HfPdSi in Pnma
functional: PBEsol
cell volume per atom: 15.8 A^3/atom
lab value: volume = 16.05 Å³/atom (diffraction)

ErSeI in Pmmn
functional: r²SCAN+D3(BJ)
remark: not the ground state
cell volume per atom: 34.5 A^3/atom

ZrTaI6 in P-31m
functional: r²SCAN+D3(BJ)
remark: doubtful: the cells may be in different spin or electronic states, so their differences needn't come from the stated change
cell volume per atom: 36.2 A^3/atom

Sr2ZrIrO6 in C2/m, at 4 GPa
functional: HSE06
cell volume per atom: 12.7 A^3/atom

KVSe2 in P63/mmc
functional: MACE-MPA-0 (machine-learned potential)
cell volume per atom: 23.3 A^3/atom

Cu2SiSe4 in I-42m, +2.4% biaxial strain in the (110) plane
functional: r²SCAN
cell volume per atom: 22.5 A^3/atom

La2NiZn3 in Pmm2
functional: optB88-vdW
cell volume per atom: 21.3 A^3/atom

CuCr5Se8 in F-43m, (001) biaxial strain, ε = +1.2%
functional: PBEsol
cell volume per atom: 19.8 A^3/atom